First-principles data

Calculations on hexagonal BN (-2% biaxial strain in the (0001) plane) with rev-vdW-DF2 yield a lattice parameter a of 2.461 angstrom, a c-axis length of 6.563 angstrom, a theoretical density of 2.393 g cm⁻³, a mean nearest-neighbour distance of 1.421 angstrom, a smallest first-neighbour distance of boron of 1.421 angstrom and a longest center-to-vertex distance in the B coordination polyhedron of 1.421 angstrom. As measured, unstrained BN (hexagonal (h-BN), P63/mmc) has a density of 2.18 g/cm³. As measured, unstrained BN (hexagonal (layered), P63/mmc) has a = 2.504, c = 6.661 Å.

With DFT-PBEsol, we obtain for MgZn3S4 in Pm (-2.4% uniaxial strain along [010]) a lattice parameter a of 6.307 angstrom, a unit cell dimension b of 3.741 angstrom, a c-axis length of 6.726 angstrom, a theoretical density of 3.649 g cm⁻³, a mean nearest-neighbour distance of 2.325 angstrom and a smallest first-neighbour distance of sulfur of 2.299 angstrom.

With DFT-PBE, we obtain for La2FeAlO6 in P4/mmm (at 6 GPa) a lattice parameter a of 3.785 angstrom, a c-axis length of 7.631 angstrom, a theoretical density of 6.935 g cm⁻³, a mean nearest-neighbour distance of 2.044 angstrom, a smallest first-neighbour distance of lanthanum of 2.677 angstrom and a longest center-to-vertex distance in the La coordination polyhedron of 2.689 angstrom.

With DFT-PBE, we obtain for Ba2HfPbO6 in P4/mmm (+1% biaxial strain in the (001) plane) a lattice parameter a of 4.314 angstrom, a c-axis length of 8.478 angstrom, a theoretical density of 7.960 g cm⁻³, a mean nearest-neighbour distance of 2.297 angstrom, a smallest first-neighbour distance of barium of 3.009 angstrom and a longest center-to-vertex distance in the Ba coordination polyhedron of 3.051 angstrom.

With DFT-r2SCAN, we obtain for SnSi2 in I-4m2 (+1.6% biaxial strain in the (110) plane) a lattice parameter a of 4.114 angstrom, a c-axis length of 17.79 angstrom, a theoretical density of 3.859 g cm⁻³, a mean nearest-neighbour distance of 2.509 angstrom, a smallest first-neighbour distance of tin of 2.585 angstrom and a longest center-to-vertex distance in the Sn coordination polyhedron of 2.595 angstrom.

Calculations on Y2Cu9Co3As7 in P-6 with DFT-PBE yield a lattice parameter a of 9.692 angstrom and a c-axis length of 3.852 angstrom.

Calculations on Zr2Co3Ga in P63/mmc with DFT-PBE yield a lattice parameter a of 5.075 angstrom and a c-axis length of 7.748 angstrom.

With DFT-PBEsol, we obtain for double perovskite Sr2MgMoO6 in I4/m a lattice parameter a of 5.532 angstrom, a c-axis length of 7.948 angstrom, a theoretical density of 5.345 g cm⁻³, a mean nearest-neighbour distance of 2.059 angstrom, a smallest first-neighbour distance of molybdenum of 1.911 angstrom and a longest center-to-vertex distance in the Mo coordination polyhedron of 1.917 angstrom. In the lab, it shows a = 5.571, c = 7.923 Å (298 K, neutron powder diffraction).

Calculations on B6N5As in R32 (at 4.5 GPa) with rev-vdW-DF2 yield a lattice parameter a of 4.604 angstrom, a c-axis length of 18.16 angstrom, a theoretical density of 3.134 g cm⁻³ and a mean nearest-neighbour distance of 1.507 angstrom.

Calculations on Ba2ZrTiO6 in P4/mmm (-0.75% biaxial strain in the (001) plane) with DFT-PBE yield a lattice parameter a of 5.773 angstrom, a c-axis length of 4.170 angstrom, a theoretical density of 6.090 g cm⁻³, a mean nearest-neighbour distance of 2.191 angstrom, a smallest first-neighbour distance of barium of 2.887 angstrom and a longest center-to-vertex distance in the Ba coordination polyhedron of 2.919 angstrom.

Calculations on MnP-type PtGe in Pnma (-3.6% biaxial strain in the (001) plane) with DFT-PBEsol yield a lattice parameter a of 5.534 angstrom, a unit cell dimension b of 3.569 angstrom, a c-axis length of 6.353 angstrom, a theoretical density of 14.17 g cm⁻³, a mean nearest-neighbour distance of 2.464 angstrom and a smallest first-neighbour distance of germanium of 2.464 angstrom. Experimentally, PtGe (Pnma) has a = 5.719, b = 3.697, c = 6.084 Å (diffraction, on the paper's own axes).

With DFT-r2SCAN, we obtain for YNbCS in R3m a lattice parameter a of 3.457 angstrom, a c-axis length of 18.45 angstrom, a theoretical density of 5.893 g cm⁻³, a mean nearest-neighbour distance of 2.390 angstrom, a smallest first-neighbour distance of sulfur of 2.619 angstrom and a longest center-to-vertex distance in the S coordination polyhedron of 2.827 angstrom.

With PBE+U, we obtain for RbNiFeF6 in C2/c a lattice parameter a of 10.43 angstrom, a unit cell dimension b of 10.44 angstrom, a c-axis length of 7.293 angstrom and a conventional-cell β of 134.4 degrees.

Calculations on LaErPAs in R3m (+1.5% uniaxial strain along [0001]) with DFT-PBE yield a lattice parameter a of 4.181 angstrom, a c-axis length of 20.82 angstrom, a theoretical density of 6.513 g cm⁻³, a mean nearest-neighbour distance of 2.930 angstrom, a smallest first-neighbour distance of phosphorus of 2.894 angstrom and a longest center-to-vertex distance in the P coordination polyhedron of 2.993 angstrom.

With DFT-PBEsol, we obtain for tetragonal BaTiO3 a lattice parameter a of 3.962 angstrom, a c-axis length of 4.061 angstrom, a theoretical density of 6.072 g cm⁻³, a mean nearest-neighbour distance of 2.086 angstrom and a shortest interatomic distance involving Ti of 1.838 angstrom. When BaTiO3 (P4mm) is measured, a = 4, c = 4.03 Å (tetragonal perovskite (E2_1)) and the density is 6000 kg/m³ (tetragonal).

Calculations on SiO2 in P1 with DFT-PBEsol yield a lattice parameter a of 4.938 angstrom, a unit cell dimension b of 7.112 angstrom, a c-axis length of 7.118 angstrom, a theoretical density of 1.927 g cm⁻³, a mean nearest-neighbour distance of 1.622 angstrom and a smallest first-neighbour distance of oxygen of 1.611 angstrom. In experiments on it, the density is 2.281 g/cm³ (α-tridymite, triclinic (pseudo-orthorhombic)).

With DFT-PBEsol, we obtain for La5Sn3 in P6_3/mcm a lattice parameter a of 9.433 angstrom, a c-axis length of 6.811 angstrom, a theoretical density of 6.649 g cm⁻³, a mean nearest-neighbour distance of 3.267 angstrom, a smallest first-neighbour distance of tin of 3.232 angstrom and a longest center-to-vertex distance in the Sn coordination polyhedron of 3.977 angstrom.

With DFT-r2SCAN, we obtain for A15 Ti3Au a lattice parameter a of 5.088 angstrom, a theoretical density of 8.588 g cm⁻³, a mean nearest-neighbour distance of 2.619 angstrom, a smallest first-neighbour distance of titanium of 2.544 angstrom and a longest center-to-vertex distance in the Ti coordination polyhedron of 3.116 angstrom. In the lab, it shows a = 5.097 Å (A15).

With DFT-PBEsol, we obtain for YSc2In2N5 in R-3m a lattice parameter a of 3.297 angstrom, a c-axis length of 39.34 angstrom, a theoretical density of 6.436 g cm⁻³, a mean nearest-neighbour distance of 2.299 angstrom, a smallest first-neighbour distance of yttrium of 2.345 angstrom and a longest center-to-vertex distance in the Y coordination polyhedron of 2.345 angstrom.

Calculations on AlBN2 in R3m (at 10 GPa) with DFT-PBEsol yield a lattice parameter a of 2.808 angstrom, a c-axis length of 13.88 angstrom, a theoretical density of 3.459 g cm⁻³, a mean nearest-neighbour distance of 1.625 angstrom, a smallest first-neighbour distance of nitrogen of 1.507 angstrom and a longest center-to-vertex distance in the N coordination polyhedron of 1.858 angstrom.

Calculations on Al3NP2 in P3m1 (-3% biaxial strain in the (0001) plane) with DFT-PBE yield a lattice parameter a of 3.526 angstrom, a c-axis length of 9.147 angstrom, a theoretical density of 2.646 g cm⁻³, a mean nearest-neighbour distance of 2.120 angstrom, a smallest first-neighbour distance of phosphorus of 2.267 angstrom and a longest center-to-vertex distance in the P coordination polyhedron of 2.355 angstrom.

Calculations on Hf2Cr3Ru in P6_3/mmc with DFT-PBE yield a lattice parameter a of 4.968 angstrom and a c-axis length of 8.521 angstrom.

With DFT-PBE, we obtain for Mn2Ir5GeP2 in Pbam a lattice parameter a of 9.096 angstrom, a unit cell dimension b of 9.173 angstrom and a c-axis length of 3.498 angstrom.

With rev-vdW-DF2, we obtain for MoSeTe in P-6m2 (+2.25% biaxial strain in the (0001) plane) a lattice parameter a of 3.500 angstrom, a c-axis length of 26.92 angstrom, a theoretical density of 7.035 g cm⁻³, a mean nearest-neighbour distance of 2.643 angstrom, a smallest first-neighbour distance of tellurium of 2.730 angstrom and a longest center-to-vertex distance in the Te coordination polyhedron of 2.739 angstrom.